Simulation summary

| Compound | Space group | Case | Functional | Remark | Result | experimental value |
|---|---|---|---|---|---|---|
| cementite-type Pd3P | - | with b the longest axis and c the shortest | r²SCAN | - | lattice constant a 6.019 Å; lattice constant b 7.463 Å; lattice constant c 5.219 Å | a = 5.971, b = 7.445, c = 5.166 Å (diffraction, on the paper's own axes) |
| slab model of the orthorhombic Pca21 Hf0.5Zr0.5O2 (100) surface (free-standing, 6 cation layers) | - | [001] polar axis, layer-by-layer Hf/Zr ordering, in-plane lattice vectors relaxed, as-cut reference areas, adsorbate-free, faces assigned by as-cut polarity | one-shot HSE06 on r²SCAN+rVV10 orbitals and geometries | not checked against measurements | energy of the crystal that it was cut from relative to the bulk monoclinic (P21/c) phase 66.1 meV per cation | - |
| the gas-phase dissociative electron attachment e⁻ + CClBr2 → CBr2 + Cl⁻ | - | - | ωB97M-V//ωB97X-D3(BJ) | not checked against measurements | thermochemical threshold energy at 0 K -0.62 eV | - |
| amorphous In-Zn-O with In:Zn = 1:1 | - | In atom (bonded to 5 O and 1 H; to 6 O without the defect; 2.10 Å from the defect) at an O vacancy holding two H (charge 0; as two H on metals; the missing O was bonded to 2 In and 1 Zn; nearest metals Zn at 1.9 Å, In at 2.0 Å, In at 2.1 Å, In at 3.1 Å and In at 3.4 Å) | r²SCAN | not checked against measurements; a learned potential made the glass; includes a lasting rearrangement of the glass; with the core hole its sign may differ | initial-state In 1s binding-energy shift (relative to its element's mean in the defect-free film) 0.49 eV; initial-state In 1s binding-energy shift (relative to the same atom without the defect) 0.48 eV | - |
| aqueous Si(CH2SiH3)(OH)2-NHSiH3 | - | before any attack on the bond shown by the dash | B3LYP-D4/C-PCM | - | Si-N distance (bond to the leaving group) 1.714 Å | - |
| gaseous BiBr2⁺ | - | singlet, cation of: bismuth dibromide | ωB97X-D3(BJ) | - | Hirshfeld charge on the Bi atom 0.90 e; Hirshfeld charge on each Br atom 0.05 e | - |
| Cu adatom on free-standing phosphorene | - | - | rev-vdW-DF2 | such values missed their lab check | transition level above valence band (+1/0) 0.28 eV; transition level below conduction band (+1/0) 0.50 eV; transition level relative to the vacuum level (+1/0) -4.88 eV; transition level above valence band (0/-1) 1.02 eV; transition level below conduction band (0/-1) -0.24 eV; transition level relative to the vacuum level (0/-1) -4.14 eV | - |
| copper (Cu) | Fm-3m | (5 5 -1) free surface, miscut from (110), without reconstruction | LDA on rescaled PBEsol geometries | not checked against measurements | surface energy 2.1 J/m2 | - |
| the gas-phase dissociation PhEt⁺ → Ph⁺ + C2H5 | - | parent molecule: ethylbenzene | ωB97M-V//ωB97X-D3(BJ) | not checked against measurements | dissociation energy at 0 K 3.86 eV | - |
| wurtzite GaN in which Zn replaces 18.8% of the cations and 6.25% of the N sites are left vacant for charge compensation | - | fully relaxed, one Ga39Zn9N45 SQS, uniform switching through the layered hexagonal (P6_3/mmc) structure | LDA | not checked against measurements | switching barrier 350.6 meV per formula unit; energy of the reversed state relative to the start, with the dopants left in place 14.7 meV per formula unit | - |
| amorphous Ga-Zn-O with Ga:Zn = 2:1 | - | O atom (of a hydroxyl; neighbours Ga at 2.00 Å (which has 3 O), Ga at 2.03 Å (5 O); H at 0.967 Å; 0.97 Å from the defect) at interstitial H (charge -1; as a hydroxyl; nearest metals Ga at 2.5 Å, Ga at 2.5 Å, Zn at 2.6 Å, Zn at 2.7 Å and Ga at 3.1 Å) | HSE06 ΔSCF on r²SCAN geometries | a learned potential made the glass; metals trap two of the electrons, and in HSE06 such forms are almost never as stable as charge +1; includes a lasting rearrangement of the glass; without the cell's charged background, about 0.2 eV higher per unit of positive charge | core-level O 1s binding-energy shift (relative to its element's mean in the defect-free film) 0.59 eV | - |
| gas-phase reaction e + IrClBr3 → IrClBr2 + Br⁺ + 2e | - | - | ωB97M-V//ωB97X-D3(BJ) | not checked against measurements; a ground state's spin is unsure | thermochemical threshold energy at 0 K 13.34 eV | - |
| Ir on Mo's site in free-standing monolayer 2H-MoSe2 | - | - | HSE06 | a hybrid suits the metal reservoir poorly; not checked against measurements | formation energy when neutral (from fcc Ir and bcc Mo) 3.23 eV | - |
| H-terminated Si(111) (one H per surface Si atom) | - | etch step (*Si)GeH3 + HF(g) + H2O(g) → *SiH + GeH3F(g) + H2O(g) (HF breaking the last Ge-Si back bond, with H2O as the proton's relay), 1.15 nm² supercell | RPBE//r²SCAN+rVV10 | r2SCAN+rVV10 missed its lab check on barriers; the saddle covers only part of the step | activation barrier (from the adsorbed state) 1.97 eV; transition-state energy (relative to the separated reactants) 1.76 eV; reverse barrier (from the adsorbed products) 1.89 eV | - |
| a-SiO2 with an OH site density of 4.1 sites/nm² | - | reaction O-H* + AlMe3 → O-AlMe2* + CH4 (AlMe3 = trimethylaluminium) at a full inhibitor layer of acetic acid (bound by AcOH + OH* → C2H3O2* + H2O; 3.4 per nm²), in-plane cell area 1.45 nm², pressure of the gas 10 Pa | transition-state theory on rev-vdW-DF2//r²SCAN+rVV10 | not checked against measurements; one patch of a glass that a learned potential made; the slab has a lower form; with estimated vibrations | Arrhenius activation energy of the reaction from the adsorbed state (250 °C) 1.02 eV; log10 of the rate constant of the reaction from the adsorbed state in s⁻¹ (250 °C) 3.3; log10 of the reverse rate constant in s⁻¹ (250 °C) -11.9; Arrhenius activation energy of desorption of the gaseous product (250 °C) 0.05 eV; log10 of the rate constant of desorption of the gaseous product in s⁻¹ (250 °C) 12.4; log10 of the reaction probability per collision (250 °C) -5.7 | - |
| Al | Fm-3m | jump of one solute Cr atom into a neighboring Al vacancy, 2.83 Å jump with fractional vector 0, 0.5, 0.5 | PBEsol + a wind-force scattering model | the same calculation in r2SCAN missed its lab check; the functionals differ widely | electron-wind coefficient K, the wind's effective charge times the resistivity (negative if pushed along the electron flow) (current along the jump) -455 μΩ cm | - |
| amorphous Ga-Zn-O with Ga:Zn = 5:1 | - | O atom (bonded to 1 Ga and 2 Zn; to 1 Ga and 3 Zn without the defect; 3.02 Å from the defect) at an O vacancy holding one H (charge +1; as H on metal; the missing O was bonded to 2 Ga and 2 Zn; nearest metals Ga at 1.9 Å, Zn at 2.0 Å, Zn at 2.3 Å, Ga at 2.4 Å and Ga at 3.2 Å) | HSE06 on r²SCAN geometries | such values missed their lab check; a learned potential made the glass | quadrupole coupling C_Q of ¹⁷O 4.60 MHz | - |
| HfO2, tetragonal, S.G. P42/nmc | - | in-plane lattice fixed to the polar phase's (011) plane at 0% biaxial strain, most stable orientation of this phase | r²SCAN+rVV10 | - | volume per cation site 33.20 Å³; mean in-plane stress (positive if tensile) 1.4 GPa | - |
| protolytic cleavage of a ligand from MoF6 by CH3CH(CH3)OH yielding Mo(CH3CH(CH3)O)F5 and HF in the gas phase | - | - | transition-state theory with Eckart tunneling on r²SCAN-D4//ωB97X-D3(BJ) | the same calculation in ωB97M-V missed its lab check on rates | log10 of the rate constant in cm³ molecule⁻¹ s⁻¹ (100 °C, high-pressure limit) -19.3; log10 of the rate constant in cm³ molecule⁻¹ s⁻¹ (200 °C, high-pressure limit) -18.5; log10 of the rate constant in cm³ molecule⁻¹ s⁻¹ (300 °C, high-pressure limit) -17.9; log10 of the rate constant in cm³ molecule⁻¹ s⁻¹ (400 °C, high-pressure limit) -17.5 | - |
| first intermediate in the aqueous cleavage of the Ge-Ge bond of Ge(GeH3)(OH)2-GeH3 (a cluster model of germanium) by F⁻ with NH4⁺ | - | 3 further explicit waters, etchant at 1 mol/L, its parts already together, associative path; at this point: adduct | ωB97M-V/SMD//B3LYP-D4 | - | Ge-Ge Wiberg bond order (bond to the leaving group) 0.93; intrinsic atomic orbital charge on the central Ge 0.95 e; intrinsic atomic orbital charge on the leaving Ge 0.24 e; Ge-F Wiberg bond order (new bond) 0.25 | - |
| NiAl | Pm-3m | free-standing 1.07 nm diameter [111] nanowire, 38 atoms per repeat, as Al19Ni19, 300 K, current along the wire | PBEsol on rescaled r²SCAN geometries | not checked against measurements | ballistic conductance 10.3 G₀; ballistic conductance per cross-sectional area 0.889 ×10¹⁵ S/m²; ratio to the bulk's ballistic conductance per area 0.821; ratio to the bulk's conductivity (at the same constant relaxation time) 0.657 | - |
| an isolated pair of neutral Na and As atoms | - | lowest electronic state found, spin-unrestricted | scalar-relativistic Hartree-Fock | unlike r2SCAN's | net number of unpaired spins (0.6 Å apart) 2 | - |
| additional CH on Ir(111) already covered with 5.8 CH/nm² | - | 1.03 nm² surface supercell | RPBE//rev-vdW-DF2 | the same calculation in rev-vdW-DF2 missed its lab check on clean surfaces | formation energy (against CH4(g) and H2(g)) 1.18 eV; change in adsorption energy from the clean surface (positive if weaker) 0.35 eV | - |
| dissociation of adsorbed CHNH into CNH* and H* on Al-terminated Al3Ti(110) | - | - | r²SCAN+rVV10//rev-vdW-DF2 | not checked against measurements | reaction energy (each species adsorbed separately) 0.53 eV | - |